First-principles data

Within r²SCAN, orthorhombic CoGa2Al6 (space group Immm, no. 71) is found to have a formation energy of -0.2 eV per atom. A (010) slab of orthorhombic VPd11 (space group Cmmm, no. 65) (17.4-Å-thick slab) was studied in MEAM (force field), where its surface energy equals 1.8 J/m². Within GGA-PBEsol, C substituting for N in LaZrN2 (space group R-3m) (1 in 14) is found to have a substitution energy of 2.8 eV. ThCr2Si2-type SrCo2Si2 was studied in r²SCAN, where its lattice constant a equals 3.904 Å, its lattice constant c equals 10.86 Å, its density equals 5.252 g/cm³, its mean distance to the nearest neighbour equals 2.432 Å and its shortest distance between two atoms equals 2.241 Å. As measured, it has a = 3.974 Å (powder X-ray diffraction). Within PET-MAD-S 1.6 (machine-learned potential), cubic Ca4PoTe3 (space group Pm-3m, no. 221) is found to have a volume of 33 Å³ per atom. Within rVV10, a neutral vanadium antisite on the Ti site (site 3 of 3) in monoclinic HfTi3VN5 (space group Cm, no. 8) (30 atoms per supercell) is found to have a density of states within about 0.4 eV of the Fermi level of 0.433 states/eV per atom. Substitutional P on the Te site in trigonal HgZn3S3Te (space group P3m1, no. 156) (1 of 4 replaced) was studied in HSE12s (remark: doubtful), where its calculated widest gap near the Fermi level equals 0.825 eV, its net spin moment of the cell equals 0.000 μB and its largest spin moment on one atom equals 0.000 μB. Within HSE, MnFe3Si8 (space group P4/mmm) is found to have a density of states within about 0.4 eV of the Fermi level of 0.202 states/eV per atom, a spin polarisation near the Fermi level of 16.79 % and a largest spin moment on one atom of 1.044 μB. Within AM05, a neutral Th vacancy in ThFe2Ge2 (space group I4/mmm) (25-atom cell, from the pure elements) (remark: doubtful: it includes the strain energy of another functional's geometry) is found to have a formation energy of 5.1 eV. Within GGA-PBEsol, substitutional O on the N site in tetragonal Hf4TiCN4 (space group I4/m, no. 87) (1 of 16 replaced) is found to have a substitution energy of -1.3 eV. Li3SmBi2 (space group P-3m1) was studied in GGA-PBEsol, where its spin polarisation near the Fermi level equals 86.34 % and its largest spin moment on one atom equals 5.571 μB. Substitutional P on the B site in hR24-tungsten triboride (space group R-3m, no. 166) (1 of 24 replaced) was studied in optB88-vdW (remark: doubtful: it includes the strain energy of another functional's geometry), where its substitution energy equals 2.7 eV. monoclinic PtSnMoS6 (space group C2, no. 5) was studied in DFT-LDA, where its calculated band gap equals 0.2 eV. Within DFT-LDA, Pt substituting for Co (4-fold site) in FeCo6P4 (space group P-6m2) (1 in 18) (remark: not the ground state; doubtful: it includes the strain energy of another functional's geometry) is found to have a substitution energy of 1.2 eV. Within GGA-PBEsol, substitutional Hg on the Ga site in orthorhombic V3Mn4Ga (space group Pmmm, no. 47) (1 of 4 replaced) (remark: doubtful) is found to have a density of states within about 0.4 eV of the Fermi level of 0.676 states/eV per atom, a spin polarisation near the Fermi level of -37.66 %, a net spin moment of the cell of 7.766 μB and a largest spin moment on one atom of 1.064 μB. Substitutional Pt on the Sn site in stannite copper zinc tin sulfide (1 of 4 replaced) was studied in optPBE-vdW (remark: doubtful: it includes the strain energy of another functional's geometry), where its substitution energy equals 1.7 eV.